Computed values

| Formula | Space group | System | Method | Volume [Å³/atom] | experiment |
|---|---|---|---|---|---|
| Lu3K2CsO6 | No. 194 | - | HSE | 16.1 | - |
| VRb2F5 | No. 123 | - | r2SCAN+U | 19.0 | - |
| LiBH4 | No. 160 | - | r²SCAN | 9.2 | - |
| Cd2NaCsI6 | No. 5 | - | HSE | 52.6 | - |
| CuLiS | No. 15 | - | HSE | 15.7 | - |
| MoVKCl6 | No. 143 | - | r2SCAN+U+rVV10 | 27.9 | - |
| PtRh2O4 | Pm | - | r²SCAN | 11.1 | - |
| AgHgAsTe3 | Cc | - | r2SCAN+rVV10 | 29.3 | - |
| Mn5SbTe8 | P3m1 | - | r2SCAN+rVV10 | 26.7 | - |
| TlHgO | C2/m | - | r2SCAN+rVV10 | 23.0 | - |
| Rh2Co4Mn3Ge3 | No. 164 | - | r²SCAN | 12.4 | - |
| PdMnRb2Cl6 | No. 123 | - | r2SCAN+U | 25.1 | - |
| InRbSe2 | No. 140 | - | HSEsol | 29.6 | InRbSe2 (C2/c): volume 32.77 Å³/atom (diffraction) |
| K2ReBr2Cl4 | I4/m | - | r2SCAN+rVV10 | 27.2 | - |
| Gd2BrCl3 | P-3m1 | - | r2SCAN+rVV10 | 26.8 | - |
| RhSbTe | P213 | - | r²SCAN | 22.4 | - |
| V3Ca2O5 | No. 77 | - | GGA-PBEsol | 10.7 | - |
| Ni2YSi2 | No. 139 | - | GGA-PBE | 15.1 | volume 14.97 Å³/atom (diffraction) |
| Mn3NiZnO8 | No. 8 | - | GGA-PBE | 10.3 | - |
| TlBaLaCuO5 | P21 | - | r²SCAN | 14.9 | - |
| Ru2MnP | No. 225 | - | r²SCAN | 12.6 | - |
| FeGdO3 | No. 62 | - | r²SCAN | 11.5 | volume 11.50 Å³/atom (diffraction) |
| BaCaCoN2 | C2/m | - | r²SCAN | 19.1 | - |
| NiCs4O2Br3 | No. 11 | - | r2SCAN+U | 37.0 | - |
| RbAuF2 | Pa-3 | - | r²SCAN | 22.5 | - |
| PaO2F | No. 166 | - | r2SCAN+rVV10 | 12.8 | - |
| WBaO4 | No. 180 | - | r²SCAN | 23.0 | - |
| Li2Co2VO8As | No. 38 | - | r2SCAN+U | 10.7 | - |
| RhPSe | No. 31 | - | r²SCAN | 17.0 | - |
| Th3CO4 | No. 166 | - | r²SCAN | 15.9 | - |
| HgTa8Se | No. 129 | ISPIN = 1 | r2SCAN+rVV10 | 18.4 | - |
| KZnGaAs2 | P3m1 | - | r²SCAN | 24.1 | - |